DFT results

GGA-PBEsol predicts that Co$_{2}$ZrSnH$_{6}$ (cobalt zirconium tin hydride) [Amm2] has a magnetic moment per atom of 0.05 μB per atom.
LDA predicts that L10 NiFe [P4/mmm] (+2% biaxial strain in the (001) plane, other dimensions held) has a magnetic moment per atom of 1.58 μB per atom. Experimentally, unstrained Fe0.5Ni0.5 (alloy, Fm-3m) has a saturation moment per atom of 1.56 μB (single crystal, 300 K, disordered, volume magnetization).
PBE+U gives Li$_{5}$Co$_{2}$Fe$_{5}$O$_{12}$ (lithium cobalt iron oxide) [C2] a magnetic moment per atom of 1.29 μB per atom.
GGA-PBEsol gives intermetallic Fe$_{2}$PtCo [I4/mmm] a magnetic moment per atom of 1.79 μB per atom.
LAK predicts that MnZnS$_{2}$ (manganese zinc sulfide) [Cm] (+1.5% biaxial strain in the (001) plane) has a magnetic moment per atom of 0.00 μB per atom.
TPSS gives intermetallic FePtNi$_{6}$ [Pmm2] a magnetic moment per atom of 0.89 μB per atom.
GGA-PBE predicts that layered double perovskite Co$_{2}$LaBaO$_{6}$ (+3% shear strain between [001] and [110]) (remark: doubtful) has a magnetic moment per atom of 0.44 μB per atom. Experimentally, unstrained Ba0.5La0.5CoO3 (P4/mmm) has a saturation moment per atom of 0.4 μB (5 K, SQUID magnetometry).
GGA-PBEsol gives body-centered cubic nickel a magnetic moment per atom of 0.55 μB per atom. Experiment gives Ni (bcc, Im-3m) a saturation moment per atom of 0.52 μB (film, grown on GaAs(100), thickness up to 3.5 nm).
GGA-PBEsol gives CuSO$_{4}$ (copper sulphate) [Pmn2$_{1}$] a magnetic moment per atom of 0.11 μB per atom.
HSE predicts that PbMnSe$_{2}$ (lead manganese selenide) [I4$_{1}$/amd] has a magnetic moment per atom of 0.00 μB per atom.
AM05 predicts that Fe4As [P-43m] has a magnetic moment per atom of 1.79 μB per atom.
r²SCAN predicts that siderite (ferrous carbonate) [R$\bar{3}$c] (+3% uniaxial strain along [1-100], other dimensions held) has a magnetic moment per atom of 0.80 μB per atom.